First-principles data

crystal; space group; case; measured; method; result
W; Im-3m; -; volume 15.85 Å³/atom (298 K, diffraction); DFT (PBEsol); volume per atom 16 Å³/atom
ordered Cd0.2Zn0.8Se; #119; -; -; MS2; harmonic mean of the directional hole effective masses 0.269 m_0
MnNiSeS; #25; -; -; r2SCAN+rVV10; "a-axis length 3.595 Å; lattice parameter b 3.623 Å; c-axis lattice parameter 5.263 Å; mass per unit volume 5.442 g cm⁻³; nearest-neighbor distance averaged over all atoms 2.206 Å; d_min(Ni–first shell) 2.175 Å"
CuAu-type CuInS2; -; ε_biax = +1.6% in the (001) plane, all other strains zero; -; DFT (PBEsol); "strain energy 4.863 meV atom⁻¹; mean in-plane stress (negative in compression) 2.448 GPa"